Simulation summary

According to PBEsol+SOC, CeSeCl [P4/nmm] (remark: doubtful: differences from other cells or methods may come from unequal k-meshes, smearings or other settings) has a near-Fermi-level density of states (DOS, window half-width ≈ 0.4 eV) of 2.368 states/eV per atom, a largest single-site spin moment (m$_{max}$) of 0.853 μB and a largest orbital moment magnitude on any atom of 0.974 μB. At the PBEsol level, LaYMnRh$_{2}$ [Pmmm, orthorhombic] (1 + 1 superlattice) shows an E$_{f}$ of -0.5 eV/atom. According to r²SCAN, a sheet of SnAt2 (two layers, parallel, At over At) has an E$_{vac}$ − E$_{CBM}$ of 3.8 eV. At the r²SCAN level, HfTiCo2B6 [C2/m, no. 12] (2:2 superlattice) shows an E$_{f}$ of -0.7 eV/atom. At the HSE06 level, NaCuMnTeSe [P3m1] (3 + 3 superlattice) shows a cell volume per atom of 24 Å³ per atom. According to r²SCAN, Ti$_{2}$RhAu$_{3}$ [P4mm, tetragonal] has an E$_{f}$ of -0.6 eV/atom. At the PET-OMat-S (machine-learned potential) level, RuPtCuAl$_{3}$ [Cmmm, orthorhombic] (1 + 1 superlattice) shows an E$_{f}$ of -0.7 eV/atom. According to r²SCAN, molybdenum diarsenide (MoAs$_{2}$) [C2/m, monoclinic] has a volumetric mass density of 8.022 g/cm^3, an average distance from each atom to its closest neighbor of 2.544 Å, an a-axis lattice constant of 9.069 Å, a unit cell dimension b of 3.325 Å, a c of 7.742 Å and an angle between the a and c axes of the conventional cell of 119.3 °. As measured, it has a = 9.07, b = 3.3, c = 7.73 Å (powder, X-ray diffraction, on the paper's own axes). According to PBEsol, Mo$_{2}$IrPt$_{5}$ [Amm2, orthorhombic] has an E$_{f}$ of -0.2 eV/atom. At the r²SCAN level, Hf$_{3}$Au [P4/mmm, tetragonal] shows a cell volume per atom of 21 Å³ per atom. According to HSE12s, an atomically thin sheet of Sb$_{2}$S$_{2}$Te has a valence band maximum below the vacuum level of 6.2 eV. According to LAK, YScAu$_{2}$Cd$_{2}$ [P4/mmm, tetragonal] (1 + 1 superlattice) has a near-Fermi-level density of states (DOS, window half-width ≈ 0.4 eV) of 0.401 states/eV per atom. According to HSE06, Fe$_{3}$AlSiGe [P4/mmm, tetragonal] (1 + 1 superlattice) (remark: doubtful: it includes the strain energy of another functional's geometry) has an E$_{f}$ of 0.2 eV/atom. According to SevenNet-0 (machine-learned potential), Mg2LaSmCu4 [P-6m2] (1 + 1 superlattice) has an E$_{f}$ of -0.2 eV/atom. According to r²SCAN, Li4Ni [I4/mmm] (remark: doubtful: it includes the strain energy of another functional's geometry) has an E$_{f}$ of 0.1 eV/atom. According to BLYP, BaLaLuO$_{2}$ [P4/mmm, tetragonal] (1 + 1 superlattice) has a near-Fermi-level density of states (DOS, window half-width ≈ 0.4 eV) of 0.726 states/eV per atom.